{"formula": "trigonal Ir2NiSi2", "sg": "P3m1", "xc": "PBEsol+DMFT", "maximum dynamically screened moment of a d shell in the paramagnetic state [Bohr magnetons]": 0.201, "largest instantaneous d-electron local moment [Bohr magnetons]": 1.075, "QP mass enhancement": 1.319}
{"formula": "rhombohedral Hf2MnCo3", "sg": "R-3m", "case": "under biaxial strain of -1.5% in the (0001) plane, other dimensions fixed", "xc": "r²SCAN", "magnetization M [μB per atom]": 0.89}
{"formula": "Mn2IrCo2PdGa2", "sg": "P-4m2", "case": "at 2 GPa", "xc": "TASK", "computed band gap [eV]": 0.00}
{"formula": "tetragonal Li2GeCl4", "sg": "I4/mmm", "xc": "rev-vdW-DF2", "hole effective mass m_h* harmonically averaged over directions [m_0]": 0.214}
{"formula": "rhombohedral TiNb3Co7Al", "sg": "R3m", "xc": "PET-OMat-S (machine-learned potential)", "G_Hill [GPa]": 101.8, "VRH Young's modulus [GPa]": 259.0, "c11 [GPa]": 346.0, "c12 [GPa]": 115.1, "c13 [GPa]": 111.8, "c33 [GPa]": 333.3}
{"formula": "trigonal KLiMnCl6", "sg": "P312", "xc": "HSE", "atomic volume [Å^3/atom]": 26.9}
{"formula": "trigonal Mg2Al2Se5", "sg": "P-3m1", "case": "external pressure of 3 GPa", "xc": "HSE06+D3", "electron effective mass m* [m_0]": 0.37}
{"formula": "trigonal ZrSn3S5Te3", "sg": "P3m1", "case": "external pressure of 1.5 GPa", "xc": "LDA", "computed band gap [eV]": 0.00}
{"formula": "NiAs-type TiTe", "xc": "LDA", "atomic volume [Å^3/atom]": 20.2, "lab value": "volume 20.34 Å³/atom (diffraction)"}
{"formula": "rhombohedral Pb3HgSnS5", "sg": "R3m", "xc": "AM05", "computed band gap [eV]": 0.36}
{"formula": "rhombohedral Bi", "case": "+1.5% [11-20] uniaxial strain", "xc": "HSE12s", "computed band gap [eV]": 0.00, "lab value": "unstrained Bi (R-3m): smallest direct gap 0.01 eV (semimetal, gap at L point, approximate)"}
{"formula": "AgIn3Sb2Te2", "sg": "P-4m2", "xc": "r²SCAN", "bulk modulus B [GPa]": 44}
{"formula": "rhombohedral WCr4Mo2", "sg": "R-3m", "xc": "MACE-MPA-0 (machine-learned potential)", "G_Hill [GPa]": 110.8, "VRH Young's modulus [GPa]": 294.4, "c11 [GPa]": 431.8, "c12 [GPa]": 206.4, "c13 [GPa]": 225.8, "c33 [GPa]": 397.2}
{"formula": "hexagonal W4AuGeC2", "sg": "P-6m2", "xc": "LDA", "electronic density of states near the Fermi level (within about 0.2 eV) [states/eV per atom]": 0.540}
{"formula": "rhombohedral BiInTe3", "sg": "R3m", "xc": "HSE06+D3", "computed minimum direct band gap [eV]": 1.254, "hole effective mass m_h* harmonically averaged over directions [m_0]": 0.408}
{"formula": "monoclinic VPt4Se10", "sg": "C2/m", "xc": "MVS", "magnetization M [μB per atom]": 0.10}